Simulation summary

According to PBEsol, TiCu (R-3m) has a ρ of 6.694 g/cm3, an average distance from each atom to its closest neighbor of 2.655 angstrom, a lattice constant a of 2.655 angstrom, a c-axis lattice parameter of 13.58 angstrom and a shortest distance between copper and a neighbouring atom of 2.655 angstrom. In the lab, TiCu (amorphous) shows a density of 6.25 g/cm³.
According to LDA, cobalt disilicide (P6/mmm) (remark: doubtful: it includes the strain energy of another functional's geometry) has an E_f of 0.27 eV atom⁻¹. Experiment gives CoSi2 (Fm-3m) a formation enthalpy of -98.7 kJ/mol (powder, 298 K, Knudsen effusion mass spectrometry).
At the LAK level, Ti3VO8 (P-4m2) (at 7.5 GPa) shows a density of states N(E) averaged over approximately EF ± 0.4 eV of 0.214 states/eV per atom, a near-EF spin polarization of 98.91 % and a largest local magnetic moment (spin contribution) of 1.032 Bohr magnetons.
At the r²SCAN+D3(BJ) level, In2TeP (Imma) (at 8 GPa) shows a volume of 22.8 Å^3/atom.
According to PBEsol, Al2PSb (P3m1) (-0.5% uniaxial strain along [11-20]) has an E_strain of 0.185 meV per atom and a longitudinal stress in uniaxial tension (+) or compression (−) of -0.482 GPa.
At the PBEsol level, SnCd3Zn4O8 (Cm) shows a volume of 13.7 Å^3/atom.
At the PBEsol level, Mg2GeO2Se2 (Cm) (-1.5% uniaxial strain along [010]) shows a first-shell Mg bond distance (max.) of 2.133 angstrom and a ⟨ε⊥⟩ of 0.176 %.
According to PET-MAD-S 1.6 (machine-learned potential), Zn8S5Se3 (P3m1) has a modulus of rigidity (Hill average) of 32.10 GPa, a Hill-averaged Young's modulus of 83.41 GPa, a single-crystal elastic constant C11 of 114.5 GPa, a single-crystal elastic constant C12 of 51.40 GPa, a single-crystal elastic constant C13 of 39.97 GPa and a single-crystal elastic constant C33 of 131.9 GPa.
At the PBE level, Ru4SiGe (P-6m2) shows a density of states N(E) averaged over approximately EF ± 0.2 eV of 1.275 states/eV per atom, a near-EF spin polarization of -35.46 % and a largest local magnetic moment (spin contribution) of 0.669 Bohr magnetons.
At the PBE level, Sr2BiAsO6 (I4/m) (-4.5% biaxial strain in the (001) plane) shows a calculated band gap of 1.87 eV.
According to PBE, GaAlAsBi (Pmm2) (+2% uniaxial strain along [001], other dimensions held) has an E_strain of 2.477 meV per atom and a longitudinal stress in uniaxial tension (+) or compression (−) of 1.483 GPa.
At the PBEsol level, dicesium trisulfide (Cmc21) (-2% biaxial strain in the (010) plane) shows a volume of 32.3 Å^3/atom. As measured, unstrained Cs2S3 (Cmc21) has a volume of 34.21 Å³/atom (diffraction).
According to PBEsol, alpha-vanadia has a calculated band gap of 1.65 eV. In experiments on V2O5 (Pmmn), the band gap is 2.3 eV.
According to PET-OMat-S (machine-learned potential), Mg6Zn2CN (P4/mmm) (-1.6% biaxial strain in the (100) plane) has an E_strain of 3.803 meV per atom and an average in-plane stress (σxx + σyy)/2 (tensile > 0) of -2.395 GPa.
At the LDA level, wurtzite aluminium nitride shows an average high-frequency dielectric constant of 4.530. In the lab, it shows an electronic permittivity of 4.6.
According to PBEsol, phenacite-type trigermanium tetranitride has a volume of 12.4 Å^3/atom.